NiAs-type SnIr(101̄0) surface by GGA-PBE -> surface energy 1.13 J/m2
Pt₂AcSi(131) surface [Cmcm, #63] by RPBE -> RPBE adsorption energy of C 3.24 eV, DFT-RPBE CH₃ adsorption energy 0.15 eV, RPBE adsorption energy of C relative to that of CH₃ 3.09 eV
solute Sn in host Cu (T = 390 °C, −0.3 GPa applied) by PBEsol energies in the five-frequency model (remark: positive pressure is hydrostatic tension) -> activation energy for solute diffusion 1.81 eV
IrVGe [Pnma, #62] by r²SCAN -> heat of formation -0.47 eV per atom
TaAlBa₂O₆ [Fm3̄m, #225] by HSE06 -> computed energy band gap 5.17 eV
AcLiTe₂ [Fm3̄m, #225] by r²SCAN+rVV10 -> calculated density 6.60 g/cm^3, formation energy ΔE_cp relative to the most competing phases 205 meV atom⁻¹, energy of cohesion 4.05 eV per atom
Sc3Os3GeSi2 [P-62m] by r²SCAN -> net magnetization 0.00 μB/atom
Rb2ZrO3 [C2/m] by r²SCAN+U, scaled to measurement -> Mn⁴⁺ R-line energy (r²SCAN+U) 2.05 eV
CuScO₂ grown in a hydrogen ambient (10^−1 bar, 1100 °C, anion share 0, Cu share 1) with Ca at a doping level of 10^19.4 cm⁻³ and given a post-growth anneal at 400 °C by VASP (PBEsol with hybrid band edges) (remark: hydrogen from H2 or its compound with the anion, whichever gives it the lower chemical potential) -> log10 of the free hole concentration p in cm⁻³ 18.22, dopant chemical potential relative to saturation -0.181 eV
MgTiF6 [R-3] by r²SCAN -> volume 13.2 Å3/atom
threefold F beside Si in polar HfO2 at Δμ(O) = −3 eV by VASP (PBEsol, Makov-Payne) -> first-electron relaxation energy 1.83 eV, optical trap depth of the first electron 2.37 eV, defect correlation energy U -0.321 eV, E_bind 0.195 eV
InAgTe₂ [I4̄2d, #122] by HSE06 -> computed direct gap E_g^dir 0.95 eV [experimental value: smallest direct gap 1.12 eV (300 K, absorption)]
SrSn3S4 [R3] by r²SCAN -> computed direct gap E_g^dir 1.60 eV
AlScMg₂O₅ [P6₃/mmc, #194] by r²SCAN -> net magnetization 0.00 μB/atom
Cu grown at 4 ML/s on Cu(100) held at 400 K by PBE barriers and bonds in kinetic Monte Carlo -> log10 island density (cm^-2) 12.75, uncovered seed fraction at 1 ML 7.82 %
ZnS2 [Pa-3] by r²SCAN -> calculated density 4.09 g/cm^3, formation energy ΔE_cp relative to the most competing phases 145 meV atom⁻¹, energy of cohesion 2.97 eV per atom
Be2InF7 [P21] by r²SCAN+rVV10, averaged at 300 K -> mean hole effective mass m_h* 23.83 m₀
B1 CaS by r²SCAN -> volume 23.1 Å3/atom [experimental value: volume 23.03 Å³/atom (diffraction)]
YLiCs₂F₆ [Fm3̄m, #225] by r²SCAN -> net magnetization 0.00 μB/atom
Al₂HgTe₄ [I4̄2m, #121] by HSE06+D3 -> computed direct gap E_g^dir 2.05 eV, calculated density 6.00 g/cm^3, formation energy ΔE_cp relative to the most competing phases 9 meV atom⁻¹ [experimental value: Al2HgTe4 (defect chalcopyrite, I-4): density 5.81 g/cm³ (structure assignment marked uncertain)]
SnO containing 10^19.6 Na atoms/cm³, grown at 400 °C and anion richness 1 (0 = anion-poor, 1 = anion-rich) by our DFT code (r²SCAN) (remark: in holes, at the solubility limit) -> log10 of the doping limit per cubic centimeter 19.58
δ-YH2 [Fm-3m] by r²SCAN+rVV10 -> net magnetization 0.00 μB/atom
IrOsYb₂ [Fm3̄m, #225] by r²SCAN+rVV10 -> calculated density 16.41 g/cm^3, formation energy ΔE_cp relative to the most competing phases 290 meV atom⁻¹, energy of cohesion 5.37 eV per atom, electronic DOS g(E_F) 1.41 per eV per atom
Al₂BeAs₂I₂ [P4̄2₁m, #113] by HSE06+D3 -> heat of formation -0.54 eV per atom